Simulation summary

formula & symmetry & method & shear modulus [GPa] & Young's modulus [GPa] & Poisson ratio & density [g/cm³] & hydrostatic bulk modulus [GPa] & universal anisotropy index & observed \\
\hline
titanium tin oxide TiSnO$_3$ & P2$_1$/m, monoclinic & r2SCAN+rVV10 & 32.7 & 80.7 & 0.23 & 5.08 & 46.8 & 1.7 & TiSnO3 (R-3): bulk modulus 23 GPa (synchrotron powder diffraction in a diamond anvil cell to 19 GPa) \\
gold gallium telluride AuGaTe$_3$ & P$\bar{1}$, triclinic & r2SCAN+rVV10 & 11.6 & 29.9 & 0.29 & 7.19 & 18.2 & 8.0 & - \\